ordered InP₀.₂₅As₀.₇₅ (Pmm2, No. 25) by GFN1-xTB (tight binding) -> lowest zone-centre optic mode frequency (negative when imaginary) 12.59 1/cm
tau-Ta₂Co₂₁B₆ by LDA -> density of states within about 0.4 eV of the Fermi energy 1.130 states/eV per atom, near-EF spin polarization -31.75 %, highest spin moment of any atom 1.469 Bohr magnetons
Li₄AgI₅ (R3̄m, No. 166) by PET-MAD-S 1.6 (machine-learned potential) -> cell volume per atom 27 Å3/atom
thortveitite (Sc₂Si₂O₇) (C2/m, No. 12), +1% biaxial strain parallel to (001) by PBE -> computed electronic band gap 4.3 eV
LaAlO₃ (I4/mcm, No. 140) by PET-MAD-S 1.6 (machine-learned potential) -> lowest zone-centre optic mode frequency (negative when imaginary) -48.99 1/cm
Bi2RuFeO6 (R3), -2% biaxial strain in the (0001) plane by r2SCAN (remark: doubtful: the average over energy may be far from the value at the Fermi level itself, and can even change the other way) -> density of states within about 0.2 eV of the Fermi energy 0.623 states/eV per atom
cubic Y2O3 (Ia-3) by SevenNet-0 (machine-learned potential) -> cell volume per atom 15 Å3/atom [observed: volume = 14.87 Å³/atom (diffraction)]
AgBSi (P6₃/mmc, No. 194), P = 5 GPa by r2SCAN -> density of states within about 0.2 eV of the Fermi energy 0.138 states/eV per atom
TaSi2C3 (P3m1) by rev-vdW-DF2 -> cell volume per atom 11 Å3/atom
Sb₂Se₃, 2D sheet, in the unit cell of Sb₂S₃ by LAK -> conduction band minimum below the vacuum level 3.9 eV
ordered ZrSi₀.₇₅Ge₀.₂₅ (P2/m, No. 10), in the unit cell of Ti₄Si₃Ge by SCAN -> density of states within about 0.2 eV of the Fermi energy 0.327 states/eV per atom
brucite-type H₂CdO₂, -1.6% biaxial strain parallel to (0001) by GW (G0W0@PBE) -> computed direct gap Eg,dir 3.831 eV
beta-Si₃N₄ by RPBE -> computed direct gap Eg,dir 4.338 eV [observed: Si3N4 (cubic spinel, Fd-3m): band gap = 4.8 eV (powder, soft X-ray absorption and emission spectroscopy)]
ZnSnO2 (P4mm) by rev-vdW-DF2 -> electron effective mass m* 0.34 m0
Fe₃Al (P6₃/mmc, No. 194), P = 12 GPa by PBE -> cell volume per atom 11 Å3/atom
Ag₃In₄ (I4/mmm, No. 139), +1.5% strain applied along the [001] axis by PBEsol -> density of states within about 0.2 eV of the Fermi energy 0.349 states/eV per atom
Ga₆NP₃Sb₂ (P3m1, No. 156) by PBEsol (remark: doubtful) -> density of states within about 0.4 eV of the Fermi energy 0.077 states/eV per atom
ScV6Sn6 (P6/mmm) by PBE -> total magnetic moment per atom 0.0 μ_B/atom
WCr₃O₁₂ (Pm, No. 6) by rVV10 -> volumetric mass density 4.532 g/cm3, mean nearest-neighbour distance 1.689 angstrom, a 4.110 angstrom, b lattice parameter 3.524 angstrom, lattice parameter c 13.45 angstrom, β angle of the conventional unit cell 90.24 °
NbNO (I4₁md, No. 109) by HSE06@PBE -> computed direct gap Eg,dir 2.832 eV [observed: NbNO (P21/c): optical gap = 2.1 eV (at an unstated temperature, on a film)]
TiSn₂PtS₈ (P2/m, No. 10) by optB88-vdW (remark: doubtful: it includes the strain energy of another functional's geometry) -> heat of formation -0.8 eV atom⁻¹
ZrGe3O8 (Cmmm) by MACE-MPA-0 (machine-learned potential) -> cell volume per atom 11 Å3/atom
GeS, 2D sheet, biaxial in-plane strain ε = +1% by BLYP -> E_vac − E_VBM 4.9 eV
ScInGaAlO6 (R3) by PBEsol -> cell volume per atom 11 Å3/atom